Computed values

- Be in P63/mmc, at 10 GPa: r²SCAN density of states within about 0.2 eV of the Fermi energy 0.053 states/eV per atom, ħω_p (directional average) 6.033 eV, free-carrier plasma energy in the ab plane 6.485 eV, free-carrier plasma energy in the c direction 5.009 eV, orientationally averaged ρλ figure of merit 18.54 10⁻¹⁶ Ω m², (ρλ)_ab 16.41 10⁻¹⁶ Ω m²
- LiSnP in P4/nmm: r²SCAN density of states within about 0.2 eV of the Fermi energy 0.428 states/eV per atom
- CrB-type NiB, (100) plane strained biaxially by -3.6%: PBEsol density of states within about 0.2 eV of the Fermi energy 0.308 states/eV per atom, mean magnitude of the group velocity on the Fermi surface 4.201 10⁵ m/s, ħω_p (directional average) 4.874 eV, orientationally averaged ρλ figure of merit 10.71 10⁻¹⁶ Ω m², ΔE vs. the undeformed cell 28.67 meV atom⁻¹, average in-plane stress (tensile positive) -17.61 GPa
- rock-salt ScAs: WC density of states within about 0.2 eV of the Fermi energy 0.137 states/eV per atom, ħω_p (directional average) 3.110 eV, orientationally averaged ρλ figure of merit 37.76 10⁻¹⁶ Ω m²
- In in Cmce: r²SCAN density of states within about 0.2 eV of the Fermi energy 0.231 states/eV per atom, mean magnitude of the group velocity on the Fermi surface 7.282 10⁵ m/s, ħω_p (directional average) 4.930 eV, orientationally averaged ρλ figure of merit 24.64 10⁻¹⁶ Ω m²; vs experiment: In (I4/mmm): plasma energy = 10.9 eV (unrestricted Drude plus two-Lorentz fit)
- rock-salt ScS: r²SCAN density of states within about 0.2 eV of the Fermi energy 0.518 states/eV per atom, mean magnitude of the group velocity on the Fermi surface 7.495 10⁵ m/s, ħω_p (directional average) 6.708 eV, orientationally averaged ρλ figure of merit 8.602 10⁻¹⁶ Ω m²
- LaAu2B2 in I4/mmm, in the LaCo2B2 lattice: PBEsol density of states within about 0.2 eV of the Fermi energy 0.408 states/eV per atom, ħω_p (directional average) 5.159 eV, free-carrier plasma energy in the ab plane 4.684 eV, free-carrier plasma energy in the c direction 5.995 eV, orientationally averaged ρλ figure of merit 11.38 10⁻¹⁶ Ω m², (ρλ)_ab 12.88 10⁻¹⁶ Ω m²
- TaTi2C3 in P-3m1: AM05 density of states within about 0.2 eV of the Fermi energy 0.257 states/eV per atom
- Sb2Al2P3As in P3m1: LAK density of states within about 0.2 eV of the Fermi energy 0.366 states/eV per atom
- K in Fm-3m: SCAN density of states within about 0.2 eV of the Fermi energy 0.718 states/eV per atom, mean magnitude of the group velocity on the Fermi surface 8.553 10⁵ m/s
- B2 YIn in Pm-3m: LDA density of states within about 0.2 eV of the Fermi energy 0.460 states/eV per atom, mean magnitude of the group velocity on the Fermi surface 4.044 10⁵ m/s, G_VRH 24.15 GPa, Young's modulus (Voigt–Reuss–Hill average) 65.02 GPa, elastic tensor component C11 79.05 GPa, elastic tensor component C12 66.25 GPa
- Al in Fm-3m: PBEsol density of states within about 0.2 eV of the Fermi energy 0.379 states/eV per atom, mean magnitude of the group velocity on the Fermi surface 15.05 10⁵ m/s, elastic tensor component C11 124.9 GPa, elastic tensor component C12 62.13 GPa, elastic tensor component C44 42.11 GPa; vs experiment: C11 = 107 GPa (cubic, single crystal, 298 K), C12 = 60.9 GPa (fcc, single crystal, 298 K), C44 = 28.3 GPa (fcc, single crystal)
- IrAgNiAl3 in P4mm: WC density of states within about 0.2 eV of the Fermi energy 0.256 states/eV per atom
- CsCl-type ZrRu: r²SCAN density of states within about 0.2 eV of the Fermi energy 0.258 states/eV per atom, mean magnitude of the group velocity on the Fermi surface 7.454 10⁵ m/s, G_VRH 88.30 GPa, Young's modulus (Voigt–Reuss–Hill average) 229.8 GPa, elastic tensor component C11 362.1 GPa, elastic tensor component C12 107.4 GPa
- γ-TiAl in P4/mmm: PBEsol density of states within about 0.2 eV of the Fermi energy 0.907 states/eV per atom, mean magnitude of the group velocity on the Fermi surface 3.679 10⁵ m/s, G_VRH 72.19 GPa, Young's modulus (Voigt–Reuss–Hill average) 180.5 GPa, elastic tensor component C11 207.3 GPa, elastic tensor component C12 63.67 GPa; vs experiment: TiAl (γ, P4/mmm): shear modulus = 75.7 GPa (298 K), Young's modulus = 170 GPa (approximate value)
- Cd2ZnGe in F-43m: r²SCAN density of states within about 0.2 eV of the Fermi energy 0.305 states/eV per atom, mean magnitude of the group velocity on the Fermi surface 10.47 10⁵ m/s